Computed values

Q: What does HSE06@PBE give for orthorhombic MgZnHF₃ [Cmcm, #63]?
A: The theoretical minimum direct energy gap is 7.240 eV.

Q: What does PBE0@PBE give for the (0 1 0) facet of monoclinic GaAl₃As₃Sb [Cm, #8] (4.1 Å thick)?
A: The theoretical minimum direct energy gap is 3.135 eV.

Task: estimate the PBE0@PBE result for the (0001) facet of β-Ge₃N₄ [P6₃/m, #176] (7.8 Å thick).
Answer: theoretical minimum direct energy gap 2.605 eV

Q: What does HSE06 give for the (001) surface of anatase-type SnO2 [I41/amd] (20.8 Å film) (remark: doubtful: the step to a band edge, which was taken from another method's bands, may not hold here)?
A: The theoretical minimum direct energy gap is 1.375 eV.
When bulk SnO2 (tetragonal, P42/mnm) is measured, the band gap is 3.6 eV.

Q: What does PBEsol give for the (0 1 0) facet of α′-Ga₂S₃ [Cc, #9] (12.8 Å thick)?
A: The theoretical minimum direct energy gap is 1.679 eV.
When bulk Ga2S3 (monoclinic, Cc) is measured, the band gap is 3.05 eV (single crystal, 300 K, thermoreflectance).

Q: What does r2SCAN+D3(BJ) give for trigonal Mg₂SnS₃ [P3̄m1, #164]?
A: The theoretical minimum direct energy gap is 1.906 eV.

Task: estimate the r2SCAN result for the (1 1 0) facet of tetragonal MgZnSe₂ [P4/mmm, #123] (10.9 Å thick).
Answer: theoretical minimum direct energy gap 0.723 eV

Q: What does HSE06@PBE give for the (0 1 0) facet of monoclinic Sn₂STe [Cm, #8] (4.3 Å thick)?
A: The theoretical minimum direct energy gap is 1.819 eV.

Q: What does PBEsol give for the (100) surface of HfZrO4 [I-4m2] (4.0 Å film)?
A: The theoretical minimum direct energy gap is 4.759 eV.

Q: What does r2SCAN+D3(BJ) give for a freestanding sheet of tetragonal CdCl₂ [P4̄m2, #115] (layer number N = 1)?
A: The theoretical minimum direct energy gap is 4.238 eV.
Experiment gives bulk CdCl2 (R-3m) a band gap of 6.4 eV (single crystal, near-normal-incidence reflectance).

Task: estimate the HSE06@PBE result for the (112̄0) facet of h-BN-type MgO (10.5 Å thick).
Answer: theoretical minimum direct energy gap 4.632 eV
In experiments on bulk MgO (rock-salt, Fm-3m), the band gap is 7.8 eV (approximate).

Q: What does HSE06@PBE give for a freestanding sheet of rhombohedral SbI₃ (2-layer-thick film)?
A: The theoretical minimum direct energy gap is 2.777 eV.
Measurements on bulk SbI3 (R-3) find a band gap of 2.2 eV.

Q: What does HSE06 give for the (110) surface of zinc-blende ZnSe [F-43m] (12.2 Å film)?
A: The theoretical minimum direct energy gap is 2.712 eV.
Experimentally, bulk ZnSe (cubic, F-43m) has a band gap of 2.6 eV.

Q: What does PBE give for monoclinic Cd₄SSeTe₂ [Cm, #8]?
A: The theoretical minimum direct energy gap is 0.175 eV.

Task: estimate the PBE0@PBE result for the (112̄0) facet of rhombohedral PbSnSSe [R3m, #160] (8.5 Å thick).
Answer: theoretical minimum direct energy gap 2.338 eV

Q: What does HSE06 give for the (100) surface of ZrTiO4 [I-4m2] (3.9 Å film)?
A: The theoretical minimum direct energy gap is 5.620 eV.
Experimentally, bulk ZrTiO4 (alloy, Pbcn) has a band gap of 3.65 eV (diffuse reflectance at room temperature).

Q: What does HSE03 give for the (112̄0) facet of trigonal LiAlS₂ [P3m1, #156] (11.3 Å thick)?
A: The theoretical minimum direct energy gap is 3.274 eV.

Task: estimate the HSE06@PBE result for the (110) surface of chalcopyrite MgSiN2 [I-42d] (4.9 Å film).
Answer: theoretical minimum direct energy gap 3.417 eV
Experiment gives MgSiN2 (Pna21) a smallest direct gap of 6.35 eV (film, optical transmittance).

Task: estimate the PBE+D3(BJ) result for orthorhombic GaAlN₂ [Pmc2₁, #26].
Answer: theoretical minimum direct energy gap 3.040 eV

Task: estimate the PBE+SOC result for the (1 1 0) facet of orthorhombic GaAlAs₂ [Pmn2₁, #31] (7.2 Å thick).
Answer: theoretical minimum direct energy gap 0.867 eV

Q: What does non-SCC DFTB+LJ (tight binding) give for a sheet of 3R-MoS2 [R3m] (5 layers)?
A: The theoretical minimum direct energy gap is 2.198 eV.

Task: estimate the PBE result for orthorhombic ZnGeN2 [Pna21].
Answer: theoretical minimum direct energy gap 2.012 eV
Experiment gives it a band gap of 3.4 eV (beta-NaFeO2-type orthorhombic, powder, UV-vis diffuse reflectance).

Q: What does GLLB-SC give for the (101̄0) facet of trigonal SnSi₅C₆ [P31m, #157] (9.5 Å thick)?
A: The theoretical minimum direct energy gap is 3.700 eV.

Q: What does HSE06 give for the (110) surface of CaH2 [Fm-3m] (11.4 Å film)?
A: The theoretical minimum direct energy gap is 1.748 eV.